DFT results

formula & space group & system & theory & volume [Å³/atom] & expt. \\
\hline
Tl$_{3}$LuCd$_{4}$Zn$_{6}$Mn$_{2}$Sc$_{2}$S$_{18}$ & R-3m & - & r²SCAN & 22 & - \\
Y$_{2}$MoN$_{4}$ & Fddd & - & r²SCAN & 15 & - \\
La$_{2}$NiO$_{5}$ & P2$_{1}$/c & - & r2SCAN+U & 12 & - \\
YCu$_{2}$Si & Cmcm & - & r²SCAN & 17 & - \\
CuIn$_{2}$GaO$_{5}$ & C2/m & - & r²SCAN & 13 & - \\
CuAl3As2Se2 & P-4m2 & - & r²SCAN & 22 & - \\
Zn3Fe2GeS8 & Aem2 & - & r²SCAN & 21 & - \\
Ti$_{4}$Mn$_{2}$InSn & P-4m2 & - & r²SCAN & 17 & - \\
BaNiC$_{2}$ & P4/mmm & - & r²SCAN & 21 & - \\
CuFeO(OH)F$_{2}$ & P1 & - & r2SCAN+U+rVV10 & 9 & - \\
GeSi$_{2}$O$_{6}$ & P3$_{2}$12 & - & r²SCAN & 13 & - \\
YCu$_{2}$ & Imma & spin-restricted & r²SCAN & 18 & YCu2 (Imma): volume = 18.07 Å³/atom (diffraction) \\
W$_{3}$Ni & P4/mmm & - & r²SCAN & 15 & - \\
Tl$_{2}$W$_{2}$O$_{7}$ & P-1 & - & r²SCAN & 18 & - \\
Cu$_{20}$Fe$_{2}$O$_{13}$ & C2 & - & HSE & 14 & - \\
Cs2HgS2 & C2/m & - & r2SCAN+rVV10 & 37 & - \\
KZnC$_{13}$NF$_{4}$ & P1 & spin-restricted & r2SCAN+rVV10 & 13 & - \\
TlFeO2 (thallium iron oxide) & R32 & - & r2SCAN+U & 16 & - \\
Pt$_{2}$NiGa & I4/mmm & - & r²SCAN & 14 & - \\
SrLaAl & Cmcm & - & r²SCAN & 39 & - \\
La$_{3}$Ag$_{3}$Al$_{2}$ & Cmcm & - & r²SCAN & 26 & - \\
Ba$_{2}$NbMoO$_{6}$ & P6$_{3}$/mmc & - & HSE & 14 & - \\
Al$_{3}$Si$_{4}$Sb$_{3}$ & R-3m & - & r2SCAN+rVV10 & 24 & - \\
GaAl$_{2}$MoTe$_{6}$ & P1 & - & r2SCAN+rVV10 & 30 & - \\
GeTa2Te6 & P-1 & - & r2SCAN+rVV10 & 29 & - \\
Ti$_{2}$VO$_{6}$ & Cc & - & r2SCAN+U & 10 & - \\
PtMoO$_{5}$ & P2$_{1}$/c & - & r2SCAN+rVV10 & 11 & - \\
Hf$_{8}$N$_{5}$ & P-4m2 & - & r²SCAN & 14 & - \\
Ba$_{3}$MgTe$_{4}$ & P2$_{1}$/m & - & r²SCAN & 39 & - \\
HfMo$_{2}$Mn & C2 & - & r²SCAN & 17 & - \\
NiRh$_{4}$Bi$_{5}$ & Cmcm & - & r2SCAN+rVV10 & 20 & - \\
Cs2TlInS4 & I-4 & - & HSE & 33 & - \\